Crystal & Space group & Case & Functional & Remark & Result & observed \\
\hline
ordered Sn₁.₅Ge₁.₅N₄ & C2 & +1% [100] uniaxial strain, lateral dimensions fixed & PBE & - & average electron effective mass 0.10 m_e & - \\
Ga₂InN₃ & P6₃mc & ε_biax = -1.5% in the (0001) plane & PBE & - & lattice strain perpendicular to the (0001) planes 0.769 % & - \\
Ni₃PtSi₄ & Pm & +2.4% (010) biaxial strain, out-of-plane dimension fixed & GFN1-xTB (tight binding) & doubtful: it relaxed to a cell whose proportions differ from the given one's by over 8% & E_strained − E_unstrained 11.26 meV per atom; mean biaxial stress (tension positive) 4.397 GPa & - \\
Ti2Pd3 & Cmcm & +2.4% shear strain between [010] and [001] & r2SCAN & - & theoretical E_g 0.00 eV & - \\
ordered PbS₀.₅Se₀.₂₅Te₀.₂₅ & Cmmm & +2% uniaxial deformation along [010] & PBEsol & - & first-shell Se bond distance (max.) 3.057 angstrom; strain averaged over the two transverse directions -0.137 % & - \\
C₅Ta₃Ti₂ & C2/m & - & WC & - & theoretical E_g 0.00 eV & - \\
Ge₆Si₅Sn & Pm & - & PBE & - & theoretical direct band gap 0.322 eV & - \\
N₂TaV & Amm2 & ε_biax = -0.8% in the (001) plane & r2SCAN & - & density of states within about 0.2 eV of the Fermi energy 0.076 states/eV per atom; E_strained − E_unstrained 3.338 meV per atom; mean biaxial stress (tension positive) -6.600 GPa & - \\
LiCuO & I4/mmm & - & PBE & - & volume 11.7 Å3/atom & volume = 11.50 Å³/atom (diffraction) \\
B2 CaHg & - & - & PBE & - & density of states within about 0.2 eV of the Fermi energy 0.560 states/eV per atom; mean Fermi velocity ⟨v_F⟩ 7.877 10⁵ m/s; direction-averaged ω_p 6.389 eV; direction-averaged ρλ 10.57 10⁻¹⁶ Ω m² & - \\
CoMn₇ & Pmmm & - & PBE & - & density of states within about 0.2 eV of the Fermi energy 1.212 states/eV per atom; spin polarization ratio near the Fermi energy 7.96 %; largest local spin magnetic moment μ_spin 2.022 μ_B & - \\
C₄Ta₂TiV & Pmmm & - & PBEsol & - & density of states within about 0.2 eV of the Fermi energy 0.375 states/eV per atom & - \\
NbReS₄ & P6̄m2 & - & LDA & - & density of states within about 0.2 eV of the Fermi energy 0.711 states/eV per atom; largest local spin magnetic moment μ_spin 0.001 μ_B & - \\
hexagonal La2O3 & P-3m1 & - & r2SCAN & - & theoretical E_g 4.23 eV & band gap = 5.4 eV (single crystal, optical absorption edge) \\
ordered Cd₀.₅Zn₀.₅S & P3m1 & - & GW (G0W0@PBE) & - & theoretical direct band gap 2.107 eV & - \\
TiSnS4 & P2/m & - & rVV10 & - & density of states within about 0.2 eV of the Fermi energy 0.186 states/eV per atom & - \\
ordered PdNiGe₀.₅Si₁.₅ & Pm & -3.6% (010) biaxial strain, out-of-plane dimension fixed & PBE & - & nearest-neighbor distance averaged over all atoms 2.334 angstrom; shortest Si–neighbor distance in the first coordination shell 2.303 angstrom; first-shell Si bond distance (max.) 2.699 angstrom & - \\
LuO₃Y & R32 & - & PBE & doubtful & hole effective mass m_h* harmonically averaged over directions 2.003 m_e & - \\
Pb2SnTiO6 & P4/mmm & - & PBE & - & theoretical E_g 1.83 eV & - \\
AgKSc₂Se₄ & P2/m & - & PBEsol & - & volume 23.1 Å3/atom & - \\
Sn & Pm-3m & started as R-3m & LDA & - & density of states within about 0.4 eV of the Fermi energy 0.586 states/eV per atom & - \\
GaAl3As3Sb & Pmm2 & - & MACE-MPA-0 (machine-learned potential) & - & volume 24.9 Å3/atom & - \\
As₇Ga₅In₂ & Cm & 33% unlike-species pairs, Cm ordering & PBE & - & formation energy -0.31 eV per atom & - \\
Ag₂I₃Tl & Cmcm & at the lattice parameters of CsAg₂I₃ & HSE06@PBE & - & theoretical direct band gap 3.092 eV & - \\
CoMnNi₆ & P4/mmm & - & r2SCAN & doubtful: it includes the strain energy of another functional's geometry & formation energy -0.10 eV per atom & - \\
GaSb & - & ε_biax = +4.5% in the (001) plane & PW91 & - & E_strained − E_unstrained 25.52 meV per atom; mean biaxial stress (tension positive) 2.973 GPa & - \\
24R-CSi & - & ε_biax = +1.2% in the (0001) plane & MACE-MPA-0 (machine-learned potential) & - & volume 10.8 Å3/atom & unstrained CSi (24-layer polytype, R3m): volume = 10.37 Å³/atom (diffraction) \\
F₂Mg & P6₂22 & - & PBEsol+D3 & - & average electron effective mass 6.35 m_e & - \\
CuAu-ordered In₀.₅Ga₀.₅P & - & - & LDA & - & theoretical E_g 0.54 eV & In0.5Ga0.5P (alloy, F-43m): band gap = 1.9 eV (295 K) \\
Ba₃Mn₂O₆ & R3̄c & - & PBE+U & - & lattice parameter along the a axis 10.21 angstrom; c 11.36 angstrom & - \\
AlCa₂O₆Ta & P4/mmm & - & PBE & - & min. optical phonon freq. at Γ (imag. as negative) -72.72 cm⁻¹ & - \\
ScCu2InO4 & P-3m1 & +2% uniaxial strain along [1-100], other dimensions held & GLLB-SC & - & average electron effective mass 0.51 m_e & - \\